First-principles data

1. InAs (indium monoarsenide): MS2 a-axis length 6.095 Å; vs measured: a = 6.06 Å (300 K)
2. cotunnite-type thorium disulphide: LAK a-axis length 7.363 Å, b 4.393 Å, cell parameter along the c axis 8.735 Å; vs measured: a = 7.267, b = 4.273, c = 8.615 Å (diffraction, on the paper's own axes)
3. K2Ce(PO4)2 [I41/amd, no. 141]: MS2 a-axis length 6.852 Å, cell parameter along the c axis 17.691 Å; vs measured: a = 7.032, c = 16.68 Å (diffraction)
4. YB4 [P4/mbm]: vdW-DF-cx a-axis length 7.093 Å, cell parameter along the c axis 4.006 Å; vs measured: a = 7.09, c = 4.01 Å (tetragonal D1e)
5. ErPdBi [F-43m, no. 216]: PBEsol a-axis length 6.582 Å; vs measured: a = 6.595 Å (300 K, powder X-ray diffraction)
6. NaCl-type lutetium(III) nitride: revPBE a-axis length 4.791 Å; vs measured: a = 4.766 Å (rock-salt)
7. hexagonal yttrium manganate [P63cm, no. 185]: revTPSS a-axis length 6.115 Å, cell parameter along the c axis 11.486 Å; vs measured: a = 6.125, c = 11.41 Å (hexagonal)
8. Cs2PdSe8 [I41/acd, no. 142]: r2SCANh a-axis length 15.195 Å, cell parameter along the c axis 13.150 Å
9. zircon-type ScPO4 [I41/amd]: BLYP a-axis length 6.721 Å, cell parameter along the c axis 5.867 Å; vs measured: a = 6.578, c = 5.79 Å (tetragonal)
10. MoSi2-type Hf2Cu [I4/mmm, no. 139]: PBEsol a-axis length 3.137 Å, cell parameter along the c axis 11.003 Å; vs measured: a = 3.17, c = 11.133 Å (X-ray powder diffraction)
11. Ba5In4Te4S7 [Imm2]: r2SCAN a-axis length 4.419 Å, b 39.587 Å, cell parameter along the c axis 7.451 Å; vs measured: a = 4.376, b = 39.11, c = 7.345 Å (293 K, diffraction, on the paper's own axes)
12. HfAu [P4/nmm]: SCAN a-axis length 3.469 Å, cell parameter along the c axis 6.229 Å; vs measured: a = 3.46 Å (TiCu type (B11))
13. KSb [P21/c, no. 14]: AM05 a-axis length 7.211 Å, b 7.010 Å, cell parameter along the c axis 13.427 Å, lattice angle β 114.73 degrees; vs measured: a = 7.156, b = 6.917, c = 13.355 Å (diffraction, on the paper's own axes)
14. Tl3AsS4 fangite: PBEsol a-axis length 8.820 Å, b 10.676 Å, cell parameter along the c axis 9.035 Å; vs measured: a = 8.894, b = 10.855, c = 9.079 Å (diffraction, on the paper's own axes)
15. tistarite (dititanium trioxide): revPBE+D3 a-axis length 5.065 Å, cell parameter along the c axis 13.839 Å; vs measured: a = 5.16, c = 13.57 Å
16. BaSnS2 [P21/c, no. 14]: r2SCAN a-axis length 6.141 Å, b 12.322 Å, cell parameter along the c axis 6.311 Å, lattice angle β 96.35 degrees; vs measured: a = 6.092, b = 12.162, c = 6.246 Å (monoclinic, P21/c setting, powder XRD, on the paper's own axes)